Task: estimate the PBE result for CdNi3Ge4S8 [#6].
Answer: magnetic moment 0.07 μB per atom

Task: estimate the LDA result for NiCoHfSi2 [#119] ((100) plane strained biaxially by -0.75%).
Answer: magnetic moment 0.00 μB per atom

Q: What does rSCAN give for V3TiO8 [#10] (at a pressure of 10 GPa)?
A: The magnetic moment is 0.25 μB per atom.

Q: What does PBEsol give for TiFeLaBaO6 [#216]?
A: The magnetic moment is 0.10 μB per atom.

Task: estimate the LDA result for CoNiF2Cl2 [#65].
Answer: magnetic moment 0.17 μB per atom

Q: What does HSE03 give for Mn2NCl [#156] (antiferromagnetic order between adjacent (11-20) planes)?
A: The magnetic moment is 0.00 μB per atom.

Task: estimate the WC result for Sb2FeAlO6 [#12] (remark: doubtful).
Answer: magnetic moment 0.25 μB per atom

Q: What does HSE06 give for LaGdCuO4 [Cmcm]?
A: The magnetic moment is 1.00 μB per atom.

Task: estimate the HSEsol result for VTa3O8 [#10] ((001) plane strained biaxially by +2%).
Answer: magnetic moment 0.33 μB per atom

Task: estimate the LAK result for MgNiFe4O8 [R3m] (-1.6% biaxial strain in the (0001) plane) (remark: not the ground state).
Answer: magnetic moment 1.57 μB per atom
When MgNiFe4O8 (alloy, Fd-3m) is measured, the saturation moment per atom is 0.2132 μB (nanostructure, 5 K, SQUID saturation magnetization).

Task: estimate the revPBE result for a sheet of CrFeBr6 (+1.6% biaxial strain in its plane) (remark: not the ground state).
Answer: magnetic moment 1.00 μB per atom

Task: estimate the PBEsol result for AlCoCu2 [#164] (-0.75% uniaxial deformation along [0001]).
Answer: magnetic moment 0.00 μB per atom

Q: What does PBEsol give for SrFe2TiO6 [R3]?
A: The magnetic moment is 0.00 μB per atom.

Task: estimate the rVV10 result for ReNbS4 [#187].
Answer: magnetic moment 0.04 μB per atom

Q: What does PBEsol give for NiCo2Fe3 [#65] (lattice parameters set to Fe3Co2Pd values)?
A: The magnetic moment is 2.12 μB per atom.

Task: estimate the PBEsol result for NiCoO2 [#166] ((11-20) plane strained biaxially by +1.2%).
Answer: magnetic moment 0.25 μB per atom

Q: What does rSCAN give for Pb2BiVO6 [P4/mmm] (remark: not the ground state)?
A: The magnetic moment is 0.10 μB per atom.

Q: What does PBE+U give for PbBVO5 [#144]?
A: The magnetic moment is 0.00 μB per atom.

Q: What does PBE give for γ′-trinickel aluminide ([001] axis strained by +2.4%, remaining dimensions unchanged)?
A: The magnetic moment is 0.17 μB per atom.
Experiment gives unstrained Ni3Al (L12, Pm-3m) a saturation moment per atom of 0.0575 μB.

Task: estimate the PBEsol result for NiPtCoCu [#47] ((100) plane strained biaxially by -1.5%).
Answer: magnetic moment 0.64 μB per atom

Q: What does PBEsol give for TaTiPb2O6 [#123] (-1% uniaxial deformation along [100]) (remark: doubtful)?
A: The magnetic moment is 0.05 μB per atom.

Task: estimate the PBEsol result for Ni9Pt2Pd [#123].
Answer: magnetic moment 0.62 μB per atom

Q: What does HSEsol give for alpha-manganous sulfide (at a pressure of 3 GPa) (remark: not the ground state)?
A: The magnetic moment is 2.48 μB per atom.

Task: estimate the PBE result for SnGaFe6 [#123] (at a pressure of 10 GPa).
Answer: magnetic moment 1.67 μB per atom